DFT results

Task: estimate the r2SCAN result for orthorhombic perovskite lanthanum gallate.
Answer: cell volume per atom 11.8 Å³/atom
Measurements on it find a volume of 11.78 Å³/atom (diffraction).